| Crystal | Space group | System | experimental value | Method | Remark | Result |
|---|---|---|---|---|---|---|
| 1T-platinum disulfide | - | - | band gap 0.95 eV (layer-type structure) | DFT-HSE06 | - | theoretical band gap 1.22 eV |
| Hf6Co23 | Fm-3m | - | saturation moment per atom 0.523 μB (Th6Mn23 type) | r²SCAN+rVV10 | - | magnetic moment per atom 1.14 μB/atom |
| Mg15Si | No. 187 | - | - | DFT-r2SCAN | - | E_f 0.03 eV per atom |
| YBiV2O8 | No. 119 | - | - | DFT-r2SCAN | - | density 5.28 g/cm³; E_compound − E_competing phases 5 meV atom⁻¹; cohesive energy Ec 5.89 eV per atom |
| epsilon-tantalum nitride | No. 189 | single arsenic impurity atom | - | DFT-r2SCAN | - | solution energy of As on the N site 4.02 eV; heat of solution of arsenic on the nitrogen sublattice at the solubility limit 4.91 eV; volume change per As atom substituting for N 15.0 Å³ |
| CaNiAl4 | No. 63 | - | - | DFT-r2SCAN | - | volume per atom 17.4 Å³/atom |
| diniobium nitride (Nb2N) | No. 164 | - | - | DFT-r2SCAN | - | volume per atom 13.7 Å³/atom |
| Mn5Si3O12 | No. 88 | - | - | r²SCAN+U | the magnetic order is undecided | maximum local moment m_max 4.40 Bohr magnetons; μ_0M_s 1.29 T; min(E_non-FM) − EFM 0.0 meV per magnetic atom |
| ZrVGe | No. 139 | - | - | DFT-r2SCAN | - | maximum local moment m_max 1.26 Bohr magnetons; μ_0M_s 0.00 T; spin polarization ratio at the Fermi energy (absolute value) 0.00 %; min(E_non-FM) − EFM -48 meV per magnetic atom |
| TaIr5Al4 | No. 123 | - | - | r²SCAN+rVV10 | - | volume per atom 13.8 Å³/atom |
| Ba16Hf7MoO32 | No. 123 | - | - | PBE0 | - | E_f -3.16 eV per atom |
| TiSnSb | Fddd | - | - | DFT-PBEsol | - | E_f -0.40 eV per atom |
| Hf2MoTl | P4/mmm | - | - | DFT-r2SCAN | - | elastic shear modulus 56 GPa; Young's modulus 147 GPa |
| ThCu2Ge2 | No. 139 | (103) slab | - | DFT-r2SCAN | - | work function Φ 3.80 eV |
| Zr3O2 | No. 167 | (11-23) slab | - | DFT-r2SCAN | - | E_ads(H) from r2SCAN -1.22 eV |
| Zr2Be2In | No. 127 | - | - | DFT-r2SCAN | - | magnetic moment per atom 0.00 μB/atom |
| In3PS3 | Pmn21 | - | In3PS3 (cubic): density 4.99 g/cm³ | r²SCAN+rVV10 | - | density 4.27 g/cm³; E_compound − E_competing phases 59 meV atom⁻¹; cohesive energy Ec 3.55 eV per atom |
| Ti2ON | No. 123 | - | - | DFT-r2SCAN | the magnetic order is undecided | maximum local moment m_max 0.34 Bohr magnetons; μ_0M_s 0.00 T; spin polarization ratio at the Fermi energy (absolute value) 0.00 %; min(E_non-FM) − EFM -2.3 meV per magnetic atom |
| Ho3Ru2Ge3 | No. 63 | - | - | DFT-r2SCAN | - | E_f -0.86 eV per atom |
| HfPt2 | No. 63 | - | - | DFT-r2SCAN | - | magnetic moment per atom 0.00 μB/atom |
| barium indate (Ba2In2O5) | No. 46 | (310) slab | - | r²SCAN+rVV10 | may be polar | E_surf 1.27 J/m^2 |
| aluminum tetraoxycarbide (Al4CO4) | No. 36 | - | - | DFT-r2SCAN | - | compression modulus 138 GPa |
| HfTaC | No. 62 | - | - | DFT-r2SCAN | - | Wulff shape elongation 1.1; degree of flatness of the equilibrium particle shape 1.063; fraction of the Wulff shape covered by the predominant {hkl} family 39 %; Wulff-averaged surface energy 2.66 J/m^2; nanoparticle formation energy (size 5 nm) -0.364 eV per atom; sphericity of the Wulff shape 0.94 |
| HfNbC | No. 31 | single scandium impurity atom | - | DFT-r2SCAN | - | E_sol(Sc) -0.05 eV; dissolution energy of scandium at saturation 0.01 eV; Sc solute misfit volume ΔV 0.4 Å³ |
| Li2CoO2 | No. 164 | - | - | DFT-r2SCAN | - | elastic shear modulus 55 GPa; Young's modulus 143 GPa |
| Lu2MnTiO6 | No. 14 | - | - | DFT-HSE06 | - | magnetic moment per atom 0.00 μB/atom |
| Ba4Mo3O10 | No. 64 | no spin | - | DFT-HSE06 | - | volume per atom 15.2 Å³/atom |
| pyrochlore-type PbTcO3 | - | compare: mixture | - | DFT-PBEsol | - | PBEsol band gap 0.00 eV |
| Ni13Zn3 | No. 38 | - | - | DFT-r2SCAN | - | E_f -0.07 eV per atom |
| CuCd2GaS4 | No. 121 | - | - | DFT-r2SCAN | - | compression modulus 70 GPa |
| sodium octahydrotriborate (NaB3H8) | No. 59 | - | NaB3H8 (Pmn21): volume 8.70 Å³/atom (173 K, diffraction) | r²SCAN+rVV10 | - | volume per atom 8.4 Å³/atom |
| Sr2La2O5 | No. 64 | Al_{i} defect | - | the study of a defect (r²SCAN, against HSE06's band edges) | - | defect formation energy (DFE) with EF at the center of the band gap, under defect-favoring growth conditions 0.33 eV; interstitial E_f at EF = Eg/2 (elemental chemical potential) -0.14 eV |